HSE06 gives trigonal In2BiSe (P-3m1, #164) a calculated bandgap energy of 0.00 eV. Measurements on In2O3 (R-3c) find a band gap of 3.0 eV (corundum type, approximate). HSE06 gives corundum-type In2O3 (R-3c) a calculated bandgap energy of 2.80 eV. HSE06 gives cubic K2S (Fm-3m, #225) a calculated bandgap energy of 3.36 eV. HSE06 gives cubic CdSeO4 (F-43m, #216) a calculated bandgap energy of 4.37 eV. HSE06 gives orthorhombic Cd(NH2)I (Pmma, #51) a calculated bandgap energy of 3.43 eV. r2SCAN gives Ti3C2H (P-3m1) a calculated bandgap energy of 0.00 eV. When Cu3V2O8 (P-1) is measured, the band gap is 2.18 eV (powder, diffuse reflectance). HSE06 gives triclinic Cu3V2O8 (P-1, #2) a calculated bandgap energy of 3.43 eV. GW (G₀W₀@HSE06) predicts that ZnInPSe (R3m) has a calculated bandgap energy of 2.07 eV. HSE06 predicts that cubic Nd3Cu3Bi4 (I-43d, #220) (remark: 4f levels left out) has a calculated bandgap energy of 0.47 eV. Experimentally, BaZrO3 (Pm-3m) has a band gap of 5.3 eV (cubic perovskite). G0W0 with spin-orbit coupling predicts that cubic BaZrO3 has a calculated bandgap energy of 5.15 eV. HSE06+D3 gives InGaSeS2 (Cmc21) a calculated bandgap energy of 2.45 eV. HSE06 gives orthorhombic AgCdVO4 (Cmcm, #63) a calculated bandgap energy of 3.31 eV.